With r2SCAN+D3(BJ)-ATM, we obtain for Sb replacing Zn (site 1 of 2) in ordered Cd0.25Zn0.75S in P-4m2, No. 115 (1 in 12) (remark: doubtful: it includes the strain energy of another functional's geometry) a substitution energy of 3.89 eV.
With DFT-PBEsol, we obtain for a neutral vacant Sb site (next to 2 Ba, 3 Ga and 1 Sn) in BaGaSnSb3 in P2_1/m, No. 11 (24-atom cell) a density of states within about 0.4 eV of the Fermi level of 0.404 states/eV per atom.
Calculations on the (010) surface plane of Ag2Al in P2_1/m, No. 11 (7.5 Å film) with DFT (r2SCAN) yield a density of states within about 0.2 eV of the Fermi level of 0.256 states/eV per atom.
With DFT (r2SCAN), we obtain for Sn replacing Ag in chalcopyrite silver aluminum disulfide in I-42d, No. 122 (1 in 8) (remark: doubtful: the moment doesn't fit the electron count, so bands are partly filled on this k-mesh) a net spin moment of the cell of 0.704 μB and a largest spin moment on one atom of 0.190 μB.
Calculations on the (110) surface plane of Y5PtZn4 in P4/mmm, No. 123 (10.0 Å film) with DFT (r2SCAN) yield a density of states within about 0.2 eV of the Fermi level of 0.860 states/eV per atom.
Calculations on Rb2TiBrCl5 in I4mm with DFT (r2SCAN) (remark: doubtful) yield a hole mass (harmonic mean over directions) of 1.244 m_e.
With DFT (r2SCAN), we obtain for Y replacing Ba (11-fold site) in Ba2InTe4 in P2_1/m, No. 11 (1 in 8) (remark: doubtful: the cells may differ in a second way, such as a distortion that only some of them made, so their differences needn't come from the stated change) a substitution energy of 1.22 eV.
With hybrid DFT (HSE06), we obtain for the (100) surface of CoNi in Pnma (8.5 Å film) a net magnetic moment of 1.45 μB/atom.
Calculations on Ca4Bi2Sb in I-42d, No. 122 with r2SCAN+D3(BJ) yield a density of states within about 0.4 eV of the Fermi level of 0.567 states/eV per atom.
Calculations on NbCoAl in Pnma, No. 62 with PET-OMat-S (machine-learned potential) yield a volume of 14.7 Å³/atom.
Calculations on a neutral H interstitial in Ga4BAs3Sb2 in R3m, No. 160 (40-atom cell) with DFT-PBEsol (remark: doubtful) yield a net spin moment of the cell of 0.185 μB and a largest spin moment on one atom of 0.032 μB.
Calculations on the (100) surface of V3PtN in C2/m (8.8 Å film) with DFT (r2SCAN) yield a mean distance to the nearest neighbour of 2.089 Å, a distance between the film's outermost nuclei of 6.687 Å and a shortest distance between two atoms of 1.922 Å.
Calculations on In6PSb5 in C2/m, No. 12 with MACE-MPA-0 (machine-learned potential) yield a shear modulus (Hill average) of 18.63 GPa, a Young's modulus (Hill average) of 49.32 GPa, a Poisson's ratio (Hill average) of 0.324, a longitudinal speed of sound in a polycrystal of 3.264 km/s, a transverse speed of sound in a polycrystal of 1.665 km/s and an elastic Debye temperature of 184.3 K.
Calculations on W replacing Hf in tetragonal hafnium dioxide (6.25% W) with DFT-PBEsol (remark: doubtful) yield a computed widest gap near the Fermi level of 2.872 eV. Measurements on HfO2 (phase not stated) find a band gap of 5.6 eV (approximate, gate dielectric).
Calculations on BaRhCu2 in R3m, No. 160 with DFT (LDA) yield a density of states within about 0.2 eV of the Fermi level of 0.506 states/eV per atom and a mean Fermi velocity of 5.010 10⁵ m/s.
Calculations on MnTa2F12 in P-1, No. 2 with rVV10 yield a net magnetic moment of 0.33 μB/atom.
With DFT-PBEsol, we obtain for Se substituting for Te in Sn3Te2S2 in P-1 (1 in 10) a substitution energy of -0.23 eV.
With mBEEF, we obtain for a neutral vacant Nb site (site 2 of 5) in Nb14MoRh in P4/mmm, No. 123 (32-atom cell, from the pure elements) (remark: doubtful: it includes the strain energy of another functional's geometry) a formation energy of 2.59 eV.
With r2SCAN+D3(BJ)-ATM, we obtain for Cs2PdS2 in Immm a computed widest gap near the Fermi level of 1.288 eV and a computed gap between filled and empty levels of 1.288 eV.
Calculations on the (11-20) surface plane of SnZrBr6 in R-3, No. 148 (13.6 Å film) with rMS-RPBEl (remark: doubtful: the cells may differ in a second way, such as a distortion that only some of them made, so their differences needn't come from the stated change) yield an ionization energy of 6.79 eV.
Calculations on Ba2PoMnO6 in Fm-3m with hybrid DFT (HSE06) (remark: not the ground state) yield a hole mass (harmonic mean over directions) of 0.135 m_e and a largest spin moment on one atom of 2.875 μB.
Calculations on a neutral vacant Zn site (site 2 of 3) in Sr2Au3Zn4Sn in P-4m2, No. 115 (30-atom cell) with rev-vdW-DF2 yield a density of states within about 0.4 eV of the Fermi level of 0.420 states/eV per atom.
With hybrid DFT (HSE06), we obtain for Mg3Sn5O8 in P4mm, No. 99 a mean electron effective mass of 0.58 m_e.
Calculations on calcium tin oxide in R-3, No. 148 with hybrid DFT (HSE06) yield a computed widest gap near the Fermi level of 4.805 eV and a computed gap between filled and empty levels of 4.805 eV. Experiment gives it a band gap of 4.4 eV (powder, optical absorption).